In experiments on Ba2YNbO6 (Fm-3m), the highest zone-centre phonon is 806 cm⁻¹ (powder, Raman). Within SevenNet-l3i5 (machine-learned potential), Ba2YNbO6 in Fm-3m (remark: without LO-TO splitting) is found to have a top optical phonon of 770 cm⁻¹.